DFT results

r2SCAN run on Ag₅Cu₃ in Amm2, +0.8% uniaxial strain along [010] finished: volume = 15.2 Å^3/atom
PET-OMat-S (machine-learned potential) run on 15R-zinc monosulfide, +1.5% uniaxial strain along [0001] finished: volume = 20.4 Å^3/atom [measured: unstrained ZnS (15-layer polytype, R3m): volume 19.85 Å³/atom (diffraction)]